{"formula": "polar o-phase (Pca21) ZrO₂ containing uncompensated O vacancies at a site concentration of 3.12%", "case": "unstressed, Zr₃₂O₆₂ simulation cell, uniform polarization switching through a tetragonal intermediate structure", "xc": "DFT-LDA", "remark": "the same calculation in r2SCAN+rVV10 missed its lab check; real films switch at far lower fields", "theoretical intrinsic coercivity from the steepest slope of the polarization-reversal path, forward [MV/cm]": 11.7, "theoretical intrinsic coercivity from the steepest slope of the polarization-reversal path, backward [MV/cm]": 11.7}
{"formula": "regular Si-O bond near the a-SiO₂/a-InGaZnO₄ interface", "case": "0.1 Å into the amorphous InGaZnO4 from interface 2, total charge 0, reaction: Si-O + H2 → Si-H + H-O", "xc": "r2SCAN+rVV10", "remark": "one path at one site in one model; an end point may not be fully relaxed; more than one step, with one saddle converged; the path dips below its end; the products have a lower arrangement; not checked against measurements", "activation energy for the reverse reaction, Ea,r [eV]": 0.53}
{"formula": "an isolated pair of neutral K and Hf atoms", "case": "lowest electronic state found, classical scattering by the repulsive part of the potential, by centre-of-mass energy", "xc": "scalar-relativistic ωB97M-V", "remark": "not checked against measurements", "momentum-transfer cross section at 100 eV [Å²]": 4.37, "momentum-transfer cross section at 300 eV [Å²]": 2.63, "momentum-transfer cross section at 1000 eV [Å²]": 1.40, "momentum-transfer cross section at 3000 eV [Å²]": 0.730}
{"formula": "gas-phase dissociative electron attachment e⁻ + GaMe2(nBu) → GaMe(nBu)⁻ + CH3", "xc": "r2SCAN-D4//ωB97X-D3(BJ)", "remark": "not checked against measurements", "thermochemical threshold at 0 K [eV]": 2.02}
{"formula": "Ag at the coincidence interface of Cu(111) with two sheets of graphene", "case": "one solute atom per 0.66 nm², matched at 12:13 surface cells, rotated by 16.1°, graphene strained by -1.5% and -1.5%", "xc": "r2SCAN+rVV10", "remark": "not checked against measurements; an idealized interface, with no sites tried inside the graphene", "ΔE_seg (free surface) for a solute moving from a bulk Cu substitutional site onto the Cu fracture surface, negative if bound [eV]": -0.57}
{"formula": "SiIN(C(CH₃)(NCH₃))(CH₃)_ad → Me-amd_ad + SiI_ad at the Si-terminated (011) surface of MnP-structured RhSi (b < a < c)", "case": "Me-amd: N,N'-dimethylacetamidinate", "xc": "harmonic transition-state theory on r2SCAN+rVV10//rev-vdW-DF2", "remark": "the same calculation in rev-vdW-DF2 missed its lab check on barriers", "decadic logarithm of the forward rate coefficient in s⁻¹ at 200 °C": 5.3, "decadic logarithm of the forward rate coefficient in s⁻¹ at 300 °C": 6.7, "decadic logarithm of the forward rate coefficient in s⁻¹ at 400 °C": 7.6}
{"formula": "interstitial H near the interface of SiO2 on Si(001) under 1.5% biaxial compression", "case": "5.7 Å from interface 1 in a-SiO₂, bonded to 1 O for q = +1 and to 1 Si for q = -1", "xc": "HSE06 hybrid DFT", "remark": "one site in one model", "net spin moment of the cell at charge -1 [μB]": 0.00, "d(H–Si), shortest bond of the H atom, q = -1 [angstrom]": 1.519, "IAO charge of the H atom, charge state -1 [e]": -0.29}
{"formula": "dissociation of adsorbed SiCH₂CHCH₂ into adsorbed CH₂CHCH₂ and an adsorbed Si atom on Ni-terminated δ-Ni₂Si(100) (axes b < a < c)", "xc": "harmonic transition-state theory on optB88-vdW//rev-vdW-DF2", "remark": "the same calculation in rev-vdW-DF2 missed its lab check on barriers; the surface itself rearranges", "log₁₀(k_−1/s⁻¹), reverse step, per site with θ = 1 for each reacting adsorbate, T = 300 °C": 5.1}
{"formula": "amorphous HfO₂ sandwiched between TiN(001) electrodes with 5.2 additional O atoms/nm²", "case": "added F atom (bonded to 2 Hf at 2.06 to 2.08 Å with an angle of 143°; 2.5 Å into the amorphous HfO2 from the electrode's outer plane) at interstitial F (2.5 Å into the amorphous HfO2 from the electrode's outer plane) in a stack", "xc": "r2SCAN ΔSCF", "remark": "atoms' shifts narrowly missed their lab check; one small model of the interface; the stack has a lower, rebuilt form; includes a wider rearrangement of the stack; atoms move off their sites; the oxide's binding energies are probably too high", "EB(F 1s) relative to EF, calibrated to one measured peak [eV]": 685.26}
{"formula": "HfSi2", "sg": "Cmcm", "case": "Hf on Si's site, the 4c Si site whose nearest neighbor is Si at 2.58 Å", "xc": "RPBE + dilute-defect thermodynamics", "remark": "not checked against measurements", "low-temperature effective formation energy at exact stoichiometry [eV]": 4.10}
{"formula": "gas-phase dissociative ionization e⁻ + WO2H(OiPr) → WO2H + OiPr⁺ (rearranged) + 2 e⁻", "xc": "ωB97M-V//ωB97X-D3(BJ)", "remark": "not checked against measurements", "thermochemical threshold at 0 K [eV]": 10.67}
{"formula": "an O vacancy with added N near the interface of amorphous HfO2 on monolayer WSe2", "case": "2.0 Å into the amorphous HfO2 from interface 1", "xc": "r2SCAN+rVV10", "remark": "one site in one model; not checked against measurements", "nitrogen binding energy (positive when bound, relative to the free atom) for a charge-conserving reaction at q = 0 [eV]": 6.50}
{"formula": "pseudomorphic Ag on Nb(100)", "xc": "r2SCAN+rVV10", "misfit strain εm of the film, referenced to its own fcc (100) (tensile positive) [%]": 14.3, "equi-biaxial in-plane strain referenced to volume-matched bcc (100) (positive = tensile) [%]": 1.8}
{"formula": "amorphous In-Ga-Zn oxide (In:Ga:Zn = 3:1:2)", "case": "O atom (bonded to 3 In and 1 Zn; 2.41 Å from the defect) at an O vacancy (charge +2; the missing O was bonded to 2 In and 1 Zn; nearest metals Zn at 2.0 Å, In at 2.3 Å, In at 2.6 Å, Ga at 3.2 Å and Zn at 3.3 Å)", "xc": "LAK on r2SCAN geometries", "remark": "such values missed their lab check; a learned potential made the glass", "¹⁷O quadrupolar coupling constant C_Q [MHz]": 2.86}
{"formula": "low-density amorphous InGaZnO₄ (5.24 g/cm³)", "case": "Zn atom (bonded to 4 O; to 5 O without the defect; 2.29 Å from the defect) at an O vacancy (charge 0; the missing O was bonded to 2 In and 2 Zn; nearest metals In at 1.5 Å, Zn at 2.3 Å, In at 2.3 Å, Zn at 3.3 Å and Ga at 3.4 Å)", "xc": "r2SCAN meta-GGA", "remark": "such values missed their lab check; a learned potential made the glass", "⁶⁷Zn quadrupole coupling C_Q (eQV_zz/h) [MHz]": -23.9, "EFG tensor asymmetry": 0.77}
{"formula": "diamond cubic silicon", "case": "substitutional Mn atom (Mn_Si), charge state +1, S = 1, approximately Td symmetry", "xc": "HSE06 hybrid DFT", "remark": "may be spin-contaminated", "summed spin population Σρ(Mn) [electrons]": 4.03, "summed spin population Σρ(Si) [electrons]": -2.03}
{"formula": "beta-gallium oxide", "case": "Os incorporated on the Ga sublattice (Os_Ga), lowest-energy configuration for each charge state", "xc": "HSE06 hybrid DFT", "remark": "the supercell may bias an open shell's anisotropy; not checked against measurements", "formation energy change ΔE_form at the VBM for defect charge +2 and a -1.5% hydrostatic change in cell volume [meV]": 68, "formation energy change ΔE_form at the VBM for defect charge +2 and a +1.5% hydrostatic change in cell volume [meV]": -67, "formation energy at -2% (001) biaxial strain relative to the unstrained crystal, charge state +2, Fermi level at the valence band maximum [meV]": 91, "formation energy at +2% (001) biaxial strain relative to the unstrained crystal, charge state +2, Fermi level at the valence band maximum [meV]": 81, "ΔEf (q = +2, EF = E_VBM) at -1% strain under uniaxial stress along [100] [meV]": -11, "ΔEf (q = +2, EF = E_VBM) at +1% strain under uniaxial stress along [100] [meV]": 13}
{"formula": "reaction Co(iPr-amd)2* → Co(iPr-amd)* + iPr-amd* on Si-terminated CoSi2(111)", "case": "iPr-amd: N,N'-diisopropylacetamidinate", "xc": "optB88-vdW//rev-vdW-DF2", "remark": "the same calculation in rev-vdW-DF2 missed its lab check; the barrier may be far too high, as the path may not begin at the reactant's lowest pose; DFT didn't follow the whole path", "activation energy (Ea) relative to the adsorbed reactant state [eV]": 1.03, "ETS − E(gas-phase reactant) [eV]": -1.82}
{"formula": "near-interfacial V_O in an amorphous Al₂O₃/InGaZn₄O₇ bilayer, both layers amorphous", "case": "site with 1 Ga, 3 In and 1 Zn neighbors in amorphous InGaZn₄O₇, 5.0 Å away from interface 2", "xc": "HSE06 hybrid DFT", "remark": "one site in one model; the glass itself may hold the carrier; not converged with the cell's size; a lower structure may be missing; this method missed its lab check; includes rebonding", "offset ΔQ of the potential energy minima in the configuration coordinate diagram, +2/0 [amu^½ Å]": 16.8}
{"formula": "excess Ag atom in non-crystalline W₃₆Si₁₄N₅₀", "case": "geometry-optimized from the largest cavities, site average", "xc": "PBEsol on r2SCAN geometries", "remark": "the same calculation in r2SCAN missed its lab check; a learned potential made the glass; single hops understate the barrier to diffusion", "lowest single-hop migration barrier [eV]": 1.08, "solution energy at the saddle point of the lowest-barrier hop, relative to bulk Ag [eV]": 2.07}
{"formula": "gas-phase reaction Y(NMe2)3 → YH(NMe2)2 + MeN=CH2", "xc": "CCSD(T)//PBE0-D3(BJ)", "remark": "not checked against measurements", "reaction enthalpy at 298 K [kJ mol⁻¹]": 187.4}
{"formula": "hydrogenated amorphous silicon nitride (SiN:H) with 20% H (modelled as Si44N62H26)", "case": "reaction Si-N + CH3OH → Si-OCH3 + H-N of one molecule with one Si-N bond, at one 1.74 Å bond picked as typical, with the attacked Si bonded to 1 H and 3 N, and the leaving N to 3 Si at angles of 111° and 126° to the bond, at the transition state", "xc": "r2SCAN+rVV10", "remark": "the glass is a bond-switching model; the attacked bond doesn't fully break", "magnitude of the imaginary frequency with all other glass atoms fixed [cm^-1]": 891, "separation between the Si under attack and the departing N [angstrom]": 1.82, "distance of the molecule's oxygen atom from the attacked silicon atom [angstrom]": 2.23, "distance between the attacking molecule's oxygen and the transferring hydrogen [angstrom]": 1.27, "separation between the departing nitrogen and the hydrogen being transferred [angstrom]": 1.20}
{"formula": "Ru(chd)(CO)3 adsorbed on Al-terminated RuAl(100)", "case": "chd: 1,3-cyclohexadiene", "xc": "optB88-vdW//rev-vdW-DF2", "remark": "the same calculation in rev-vdW-DF2 missed its lab check; an adsorbed state has a lower form, perhaps behind a barrier", "adsorption energy E_ads (negative = bound) [eV]": -1.41, "E_f (vs. Ru(s), CH₄(g), H₂O(g), H₂(g)) [eV]": 10.28}
{"formula": "CaPtIn₂", "sg": "Cmcm", "case": "a < c < b", "xc": "r2SCAN meta-GGA", "lattice parameter along the a axis [angstrom]": 4.423, "lattice parameter b [angstrom]": 10.471, "c [angstrom]": 7.838, "observed": "a = 4.396, b = 10.438, c = 7.812 Å (single crystal, single-crystal X-ray diffraction, on the paper's own axes)"}
{"formula": "Gd-substituted m-phase HfO₂ (P21/c) with a Gd cation fraction of 6.25% and a compensating O-vacancy fraction of 1.56%", "case": "on a (111) polar-phase template at +2% epitaxial strain, in its own energetically favored orientation, one Hf₃₀Gd₂O₆₃ quasirandom configuration", "xc": "DFT-LDA", "remark": "not checked against measurements", "mean strain-clamped static permittivity, electronic plus ionic": 18.2, "static ε^S33 in the film frame, long axis at ~55° and twofold axis at ~55° to the film normal, normal within the obtuse monoclinic angle": 18.8, "direction-averaged optical permittivity": 5.07, "lowest principal clamped static permittivity ε^S": 15.4, "middle principal static relative permittivity at fixed strain": 19.4, "maximum principal static dielectric constant, strain-clamped": 19.8}
{"formula": "cleavage of the LaF₂–F bond in gas-phase LaF₃", "xc": "ωB97M-V//ωB97X-D3(BJ)", "remark": "not checked against measurements", "D_0 [eV]": 6.74}
{"formula": "N_O in amorphous In-Ga oxide (In:Ga = 2:1)", "case": "mean of 4 sites, coordination of the replaced O: 1 In + 2 Ga", "xc": "HSE06 hybrid DFT", "remark": "a learned potential made the glass; not checked against measurements, and a related check on crystals missed", "(-/+) charge transition level above the VBM [eV]": 2.09}
{"formula": "*CH₃CH(CH₃)N → *CH₃C(CH₃)N + *H over Ni(111)", "xc": "optB88-vdW//rev-vdW-DF2", "remark": "the same calculation in rev-vdW-DF2 missed its lab check", "activation energy (Ea) relative to the adsorbed reactant state [eV]": 0.84}
{"formula": "gaseous RhCp(PH3)⁺", "case": "doublet, cation of: (cyclopentadienyl)(phosphine)rhodium", "xc": "ωB97X-D3(BJ)", "Hirshfeld partial charge on rhodium [e]": 0.40, "q_Hirshfeld(Cp) [e]": 0.29, "phosphine Hirshfeld charge [e]": 0.31, "Hirshfeld spin on Rh": 0.69, "Hirshfeld spin density on the cyclopentadienyl ligand": 0.26, "Hirshfeld spin population on the PH₃ ligand": 0.04}
{"formula": "high-pressure monoclinic niobium trisulfide", "case": "structure optimized with r2SCAN, axes chosen so that c > a > b", "xc": "r2SCAN + spin-orbit coupling", "remark": "without dispersion, so weakly bound layers or chains may lie too far apart", "mean Fermi velocity vF [×10⁵ m/s]": 4.83}
{"formula": "amorphous In-Ga-Zn oxide (In:Ga:Zn = 4:1:1)", "case": "O atom (bonded to 3 In and 1 Ga; 2.57 Å from the defect) at an O vacancy holding two H (charge 0; as two H on metals; the missing O was bonded to 4 In; nearest metals In at 2.2 Å, In at 2.2 Å, In at 2.2 Å, In at 2.3 Å and In at 3.7 Å)", "xc": "r2SCAN meta-GGA", "remark": "not checked against measurements; a learned potential made the glass; includes a lasting rearrangement of the glass; with the core hole its sign may differ", "initial-state chemical shift of the O 1s binding energy from its mean in the defect-free film [eV]": 0.40, "O 1s binding energy shift in the initial-state approximation, relative to the same atom without the defect [eV]": 0.23}
{"formula": "the gas-phase dissociative ionization e⁻ + SnH(NMe2) → Sn(NMe2) + H⁺ + 2 e⁻", "xc": "ωB97M-V//ωB97X-D3(BJ)", "remark": "not checked against measurements", "thermochemical threshold at 0 K [eV]": 16.18}